C15 HfCo₂ (space group Fd3̄m, cubic) by DFT-r2SCAN → formation energy -0.28 eV per atom [lab value: formation enthalpy -118 kJ/mol, or -0.408 eV per atom (by direct synthesis calorimetry)]
MnPd2As (space group Fm-3m) by DFT-r2SCAN → formation energy -0.35 eV per atom
CuHg₂AlS₄ (space group I4̄, tetragonal) by B3LYP → formation energy -0.60 eV per atom
Sr₂YTaO₆ (space group I4/m, tetragonal) by r2SCAN+rVV10 → formation energy -3.51 eV per atom
Ba3O2 (space group I41md) by DFT-r2SCAN → formation energy -2.15 eV per atom
Na₂BeSnS₄ (space group I4̄, tetragonal) by DFT-HSE06 → formation energy -0.98 eV per atom
Ti₂V(PO₄)₃ (space group R3c, rhombohedral) by r2SCAN+U → formation energy -2.77 eV per atom
Bi6RuO12 (space group R-3) by DFT-r2SCAN → formation energy -1.21 eV per atom
Mo₃Al₂C (space group P4₁32, cubic) by DFT-r2SCAN → formation energy -0.21 eV per atom
CaMgBi (space group P4/nmm, tetragonal) by r2SCAN+rVV10 → formation energy -0.58 eV per atom
LuAuO₂ (space group P6₃/mmc, hexagonal) by DFT-r2SCAN → formation energy -2.42 eV per atom
Cs₂CuNbTe₄ (space group Fddd, orthorhombic) by r2SCAN+rVV10 → formation energy -0.82 eV per atom